At the GGA-PBEsol level, NaHg2O2I [P6222] shows a thermal pressure coefficient at room temperature (PBEsol) of 2.13 MPa/K.
According to GGA-PBE, potassium trifluoroargentate(II) (KAgF3) [Pnma] has a density ρ of 4.00 g/cm³, an energy above the lowest-energy combination of other phases of -32 meV/atom, a cohesive energy per atom of 3.23 eV/atom and a D(EF) of 0.27 per eV per atom.
At the GGA-PBE level, intermetallic LiMg7Sn4 [P-43m] shows an E_f of -0.20 eV/atom.
According to r2SCAN+rVV10, TlGeI3 [Pnma] has an E_f of -0.48 eV/atom.
According to GGA-PBE, calcium telluride (CaTe) [P63/mmc] has a total magnetic moment per atom of 0.00 μB/atom.
According to r²SCAN, VMn2B3 [C2/c] has a density ρ of 6.17 g/cm³, a cohesive energy per atom of 5.51 eV/atom and a D(EF) of 0.40 per eV per atom.
According to r2SCAN+U, strontium manganese oxide (Sr4Mn2O7) [C2/m] has a density ρ of 5.21 g/cm³.
At the r2SCAN+rVV10 level, silver antimony telluride (AgSbTe2) [I-42d] shows a density ρ of 7.52 g/cm³, a cohesive energy per atom of 2.66 eV/atom and a D(EF) of 0.413 per eV per atom. Experiment gives AgSbTe2 (Fm-3m) a density of 7.12 g/cm³ (composition possibly Ag19Sb29Te52).
At the r2SCAN+rVV10 level, francium cesium chloride (FrCs3Cl4) [Pm-3m] shows a density ρ of 3.75 g/cm³ and an energy above the lowest-energy combination of other phases of 43 meV/atom.
According to r2SCAN+rVV10, TlAsTe2 [P-3m1] has a density ρ of 7.28 g/cm³, an energy above the lowest-energy combination of other phases of 30 meV/atom, a cohesive energy per atom of 2.72 eV/atom and a D(EF) of 0.02 per eV per atom.
At the r²SCAN level, potassium lead oxide (K4PbO4) [I-42m] shows a mean atomic volume of 20.1 Å^3/atom. Experimentally, K4PbO4 (P-1) has a volume of 20.79 Å³/atom (diffraction).
At the HSEsol level, LiNbI2Br4 [P1] shows a theoretical E_gap of 1.66 eV.